HISS run on Ag5Nb [P4/mmm, no. 123] finished: volume = 17.5 Å³ per atom
PET-MAD-S 1.6 (machine-learned potential) run on InBSb2 [P-4m2, no. 115] finished: elastic constant C44 = 40.53 GPa, Poisson's ratio (Hill average) = 0.289, Vickers hardness (empirical estimate) = 4.574 GPa, longitudinal speed of sound in a polycrystal = 4.126 km/s, transverse speed of sound in a polycrystal = 2.247 km/s, elastic Debye temperature = 253.4 K
DFT (r2SCAN) run on V2YLaO8 [I-4, no. 82] finished: lattice constant a = 5.115 Å, lattice constant c = 11.58 Å, density = 5.018 g/cm³, mean distance to the nearest neighbour = 1.839 Å, shortest distance from O to its first shell of neighbours = 1.720 Å, longest distance from O to its first shell of neighbours = 1.720 Å
DFT (r2SCAN) run on ordered Cs0.5Rb0.5I0.75Br0.25 [Cm, no. 8] finished: static dielectric constant = 5.1
PBEsol+DMFT run on Ga2CdTi [P4/mmm, no. 123] finished: largest lasting moment of a d shell in the paramagnet = 0.144 μB, largest instantaneous moment of a d shell = 1.679 μB, mass enhancement of the quasiparticles = 1.148
DFT (r2SCAN) run on CoPtF6 [R-3], -0.8% biaxial strain in the (10-10) plane finished: volume = 12.2 Å³ per atom; vs expt.: unstrained CoPtF6 (R-3): volume = 12.46 Å³/atom (diffraction)
hybrid DFT (HSE06) run on GaZnTaGe [I-4m2, no. 119] (remark: without LO-TO splitting) finished: highest zone-center phonon = 226 cm⁻¹
DFT (r2SCAN) run on Cd2MgSe2Te [Imm2, no. 44] finished: volume = 30.1 Å³ per atom
DFT (r2SCAN) run on CuMoTi2 [Fm-3m, no. 225] finished: formation energy = -0.12 eV per atom
DFT (r2SCAN) run on AlGa2Ni2 [P-3m1, no. 164], +0.5% biaxial strain parallel to (0001) (remark: without LO-TO splitting) finished: highest zone-center phonon = 353 cm⁻¹
PET-OMAD-S (machine-learned potential) run on Al2Mo3Nb3 [R32, no. 155] finished: formation energy = -0.22 eV per atom
rev-vdW-DF2 run on RaIn2Br6 [R3] finished: volume = 39.3 Å³ per atom
PET-OMAD-S (machine-learned potential) run on LaBaN4 [C2, no. 5] (remark: without LO-TO splitting) finished: highest zone-center phonon = 1503 cm⁻¹
PET-OMat-S (machine-learned potential) run on AuGeSb [P213, no. 198], at the lattice parameters of AuSnSb (remark: without LO-TO splitting) finished: highest zone-center phonon = 139 cm⁻¹
r²SCAN+D3(BJ) run on Ba4PoTe3 [Pm-3m, no. 221] (remark: without LO-TO splitting) finished: highest zone-center phonon = 102 cm⁻¹
DFT (r2SCAN) run on Na2HfBr2I4 [C2/m] finished: calculated band gap = 2.54 eV